Simulation summary

crystal, symmetry, method, volume [Å³ per atom], measured
LaCuS2, "R-3m, rhombohedral", DFT (r2SCAN), 29.5, LaCuS2 (P21/c): volume = 20.86 Å³/atom (diffraction)